DFT results

[HSE] GaLuO3 (No. 63): calculated minimum direct energy gap = 5.166 eV
[GW (G0W0@HSE06)] SeZn (No. 217): calculated minimum direct energy gap = 3.388 eV, median of the optical transition energies = 7.106 eV [expt.: SeZn (F-43m): band gap = 2.8 eV (bulk)]
[MGGAC] brownmillerite-type Al2Ca2O5, at 8 gigapascals: calculated minimum direct energy gap = 4.821 eV
[HSE] AuBi3O6 (No. 10): calculated minimum direct energy gap = 2.375 eV
[vdW-DF-cx] F2O6P2Ti (No. 164): calculated minimum direct energy gap = 2.357 eV
[HSE06@PBE] AsBaCdF (No. 129): calculated minimum direct energy gap = 1.639 eV
[HISS] CdO4U (No. 65), uniaxial [001] strain of +2.4%: calculated minimum direct energy gap = 4.709 eV
[B3LYP] Ruddlesden-Popper O4SnSr2 (No. 139), at 3 gigapascals: calculated minimum direct energy gap = 5.465 eV, median of the optical transition energies = 11.21 eV [expt.: O4SnSr2 (Cmce) at ambient pressure: optical gap = 4.6 eV (roughly, at an unstated temperature, by optical absorption)]